Computed values

Task: estimate the PBEsol result for Sc2GaGeO2 (P4/mmm, tetragonal).
Answer: calculated density 4.71 g/cm³, energy above the lowest-energy combination of other phases 129 meV atom⁻¹ and DOS(EF) 0.30 per eV per atom

Task: estimate the r²SCAN result for IrBe (Pm-3m, cubic).
Answer: root-mean-square band velocity at EF 8.57 10⁵ m/s, ωp,a 10.07 eV, plasma energy along the b direction 10.07 eV and intraband plasma frequency for c-axis polarisation 10.07 eV

Task: estimate the r²SCAN result for Zr3O2 (R-3c, rhombohedral).
Answer: λep⟨(ħω)²⟩ in r²SCAN, including any correction for spin–orbit coupling 135 meV² and logarithmic average phonon frequency ω_log in r2SCAN, including any spin-orbit correction 19.8 meV

Q: What does r²SCAN+U, of the electrons alone, at long wavelengths give for Li5Cu3Ti4O12 (C2/m)?
A: The birefringence Δn is 0.264 and the n is 2.290.

Q: What does r²SCAN give for ScInGa2S6 (P31, trigonal)?
A: The K0 is 30 GPa.

Q: What does r²SCAN+rVV10 give for Co3Te8 (R-3, rhombohedral)?
A: The atomic volume is 23.0 Å3/atom.

Task: estimate the r²SCAN+rVV10 result for a beta-bismuth(I) iodide(40-1) slab.
Answer: specific surface energy 0.16 J m-2

Task: estimate the Boltzmann equation in PET-MAD, on a structure that the potential relaxed and DFT didn't result for Cu4CdZnO8 (I-4) (temperature: 300).
Answer: wave-like tunneling fraction of κL at 300 K from the Boltzmann transport equation with a machine learning potential 16.70 %, proportion of heat-carrying phonon scattering due to 4-phonon interactions at 300 K (Peierls-Boltzmann equation, machine-learning force field) 13.5 %, mean free path above which phonons carry half of the heat at 300 K (Boltzmann transport, machine-learned potential) 11.8 nm, MLIP lattice thermal conductivity in the a direction at 300 K from the phonon BTE 2.66 W/(m K), b-axis lattice thermal conductivity at 300 K (machine-learned interatomic potential, phonon BTE) 2.66 W/(m K) and κL along c at 300 K (MLIP-BTE) 3.08 W/(m K)

Q: What does r²SCAN give for Y3C2 (P-3m1, trigonal)?
A: The calculated density is 4.54 g/cm³, the energy above the lowest-energy combination of other phases is 10 meV atom⁻¹, the crystal binding energy relative to isolated atoms is 5.94 eV/atom and the DOS(EF) is 0.32 per eV per atom.

Task: estimate the r²SCAN result for BeAlAsTe (Pmn21).
Answer: E_form -0.53 eV/atom

Q: What does r²SCAN give for Sc2TiB4N (R-3m, rhombohedral)?
A: The atomic volume is 9.8 Å3/atom.

Task: estimate the r²SCAN result for lithium aluminium oxide (P41212, tetragonal).
Answer: atomic volume 10.4 Å3/atom
When it is measured, the volume is 10.52 Å³/atom (diffraction).

Task: estimate the r²SCAN result for a ScTi2B4C(01-18) slab (R-3m, rhombohedral).
Answer: specific surface energy 2.61 J m-2

Task: estimate the HSE06 with spin-orbit coupling result for Sr5BiS2F9 (P4mm).
Answer: HSE06 band-gap energy (SOC included) 0.70 eV, VBM spin splitting (HSE06) 206 meV, VBM k-linear spin-splitting strength (HSE06+SOC) 3.13 eV Å, Rashba contribution to the spin texture at the valence band edge (HSE06) 99 %, HSE06 share of the spin texture along one axis near the VBM 61 % and overall proportion of VBM spin polarization along one axis from HSE06 50 %

Q: What does r²SCAN give for Be3TaBO7 (R3m, rhombohedral)?
A: The calculated density is 5.05 g/cm³ and the crystal binding energy relative to isolated atoms is 6.67 eV/atom.

Q: What does r²SCAN give for LaMn2NTe2 (Pmmn)?
A: The K0 is 50 GPa.

Q: What does r²SCAN, harmonic give for Sc4O5 (I4/m)?
A: The softest optical mode frequency at the Γ point (r2SCAN, negative for an unstable mode) is 188 cm⁻¹, the highest Γ-point phonon frequency without LO-TO splitting (r2SCAN) is 476 cm⁻¹, the lowest r2SCAN phonon frequency at zone-boundary points q = G/2 (negative if imaginary) is 131 cm⁻¹, the r²SCAN minimum phonon frequency (negative if imaginary, otherwise set to 0) is 0 cm⁻¹, the highest r2SCAN phonon frequency is 494 cm⁻¹ and the mean vibrational frequency from the r²SCAN functional is 343 cm⁻¹.

Task: estimate the r²SCAN result for Y5As3 (P63/mcm, hexagonal) (remark: the magnetic order is undecided).
Answer: maximum on-site magnetic moment 0.20 Bohr magnetons, saturation magnetic polarisation Js 0.00 T, unsigned degree of spin polarisation at EF 0.00 % and E(lowest non-FM order) − E(FM) -1 meV per magnetic atom

Q: What does r²SCAN+rVV10 give for TiCdAl38Sb40 (P-4)?
A: The G-modulus is 30 GPa and the elastic modulus is 76 GPa.

Task: estimate the r²SCAN result for Hf2Ta (P-3m1).
Answer: calculated density 14.47 g/cm³, energy above the lowest-energy combination of other phases 182 meV atom⁻¹, crystal binding energy relative to isolated atoms 6.72 eV/atom and DOS(EF) 1.55 per eV per atom

Task: estimate the Meep, on r²SCAN with the gap of G₀W₀@r²SCAN result for BiCl3 (R-3c) (gap: G0W0, wavelength: 248, period: 100, width: 30, height: 150).
Answer: wire-grid PER at 248 nm 19.0 dB and wire-grid transmission for the passed polarisation at 248 nm 52 %

Task: estimate the r²SCAN result for 3R-copper scandium oxide (temperature: 300).
Answer: phonon thermal conductivity along the c axis at 300 K from r2SCAN Boltzmann transport calculations 29.34 W/(m K)

Q: What does r²SCAN+U give for AgCuRh2O4 (P-6m2, hexagonal) (temperature: 300)?
A: The maximum directional κL at 300 K from the r2SCAN+U phonon Boltzmann transport equation is 64.88 W/(m K), the orientation-averaged κph at 300 K with all elements monoisotopic (Boltzmann transport, r2SCAN with a Hubbard U correction) is 56.40 W/(m K), the four-phonon contribution to the total scattering rate of heat-carrying phonons at 300 K (BTE, r2SCAN+U) is 13.5 %, the mean free path at which the normalized cumulative κph reaches 0.5 at 300 K in r²SCAN+U BTE calculations is 80.9 nm, the a-axis lattice thermal conductivity κ_lat at 300 K (r2SCAN+U, phonon BTE) is 64.88 W/(m K) and the lattice thermal conductivity along the b axis at 300 K (BTE, r2SCAN+U) is 64.88 W/(m K).

Task: estimate the r²SCAN result for InAlF4 (Pnma, orthorhombic).
Answer: calculated density 4.44 g/cm³, energy above the lowest-energy combination of other phases 15 meV atom⁻¹ and crystal binding energy relative to isolated atoms 4.76 eV/atom

Q: What does PBEsol give for La8Mg2P3S6 (R-3m)?
A: The K0 is 84 GPa.

Q: What does r²SCAN+rVV10 give for Zr2Se3 (C2/m, monoclinic)?
A: The G-modulus is 44 GPa and the elastic modulus is 110 GPa.

Task: estimate the r²SCAN result for PdVO2 (R-3m, rhombohedral).
Answer: calculated density 6.94 g/cm³, energy above the lowest-energy combination of other phases 165 meV atom⁻¹, crystal binding energy relative to isolated atoms 5.43 eV/atom and DOS(EF) 0.29 per eV per atom

Task: estimate the r²SCAN+rVV10 result for Cd2ZnBeS4 (I-4, tetragonal).
Answer: calculated density 4.36 g/cm³, energy above the lowest-energy combination of other phases 20 meV atom⁻¹ and crystal binding energy relative to isolated atoms 3.49 eV/atom

Task: estimate the r²SCAN result for CuHg2GaS4 (I-4, tetragonal).
Answer: calculated density 6.26 g/cm³, energy above the lowest-energy combination of other phases 17 meV atom⁻¹ and crystal binding energy relative to isolated atoms 2.89 eV/atom

Task: estimate the r²SCAN+rVV10 result for Hg3Mo8Se16 (P-3m1, trigonal).
Answer: E_form -0.65 eV/atom

Task: estimate the HSE06 result for pyrite-type ruthenium(IV) sulfide.
Answer: calculated direct gap Eg^dir 2.40 eV and calculated density 6.25 g/cm³
In experiments on it, the smallest direct gap is 1.85 eV and the density is 6.248 g/cm³ (laurite, X-ray density).

Task: estimate the r²SCAN result for TiVRe2 (Fm-3m).
Answer: atomic volume 14.3 Å3/atom